* C₁₂H₁₂CrO₆ [R3, rhombohedral], at 0.5 GPa: HSE06+D3(BJ) volume 10 Å³/atom [experiment: C12H12CrO6 (R3) at ambient pressure: volume 10.30 Å³/atom (293 K, diffraction)]
* AuOTeY [Cmme, orthorhombic]: SevenNet-l3i5 (machine-learned potential) volume 21 Å³/atom
* TaTe₂ [Pa3̄, cubic]: r2SCAN+rVV10 volume 27 Å³/atom [experiment: TaTe2 (C2/m): volume 26.32 Å³/atom (diffraction)]
* Ba₂O₈Pb₄Ti [I4/mmm, tetragonal]: LDA+U volume 18 Å³/atom
* Ga₄Ni₈ScTi₂Zr [I4/mmm, tetragonal]: PET-OMat-S (machine-learned potential) volume 13 Å³/atom
* rock-salt NbC [Fm-3m]: PET-OMat-S (machine-learned potential) volume 11 Å³/atom [experiment: volume 11.16 Å³/atom (diffraction)]
* NbRu₂V₃ [P4/mmm, tetragonal]: r²SCAN volume 14 Å³/atom
* Ba₂GaMg₄Sn₃ [P4̄m2, tetragonal], +1.5% uniaxial strain along [001]: r²SCAN volume 29 Å³/atom